PET-OMAD-S (machine-learned potential) predicts that alpha-gallium oxide (space group R-3c, No. 167) (under biaxial strain of +1% in the (10-10) plane) has an average lattice thermal conductivity at 300 K of 11.91 W/m·K, a phonon thermal conductivity κph in the plane normal to c at 300 K of 10.98 W/m·K, a κph ∥ c at 300 K of 13.77 W/m·K and an average lattice thermal conductivity of the isotopically pure crystal at 300 K of 11.99 W/m·K. Experiment gives unstrained Ga2O3 (β, C2/m) a thermal conductivity of 21 W/(m K).

HSE06 predicts that WAl (space group P4/nmm, No. 129) has a calculated band gap of 0.00 eV.

PET-MAD-S 1.6 (machine-learned potential) gives SrMgZn2F8 (space group Cmmm, No. 65) (under biaxial strain of +1.6% in the (001) plane) a total energy per atom referenced to zero strain of 2.928 meV atom⁻¹ and a mean in-plane stress σ∥ (positive = tensile) of 2.199 GPa.

PBEsol gives Pb2Zn3S2Se3 (space group R3m) a calculated Eg (direct) of 0.995 eV.

PBEsol predicts that Heusler TiCo2Al (under biaxial strain of +2.4% in the (001) plane) has a DOS within ~0.2 eV of EF of 0.559 states/eV per atom, a ⟨vF⟩ of 2.630 10⁵ m/s, a DOS spin polarization near EF of 43.85 %, a max. atomic spin moment ms of 0.555 μ_B, a total energy per atom referenced to zero strain of 12.92 meV atom⁻¹ and a mean in-plane stress σ∥ (positive = tensile) of 6.802 GPa. When unstrained TiCo2Al (Fm-3m) is measured, the ordered moment is 0.35 μB (for Co).

PET-OMAD-S (machine-learned potential) gives chalcopyrite copper gallium diselenide (space group I-42d, No. 122) (at a pressure of 0.5 GPa) a bulk modulus B0 of 69 GPa. Experimentally, CuGaSe2 (chalcopyrite, I-42d) at ambient pressure has a bulk modulus of 71 GPa.

rVV10 gives ZnTi5 (space group P-6m2) (remark: doubtful: it includes the strain energy of another functional's geometry) a heat of formation of 0.00 eV per atom.

PET-OMat-S (machine-learned potential) gives ordered LiCl0.5I0.5 (space group I-42d, No. 122) a cell volume per atom of 26.5 Å3/atom.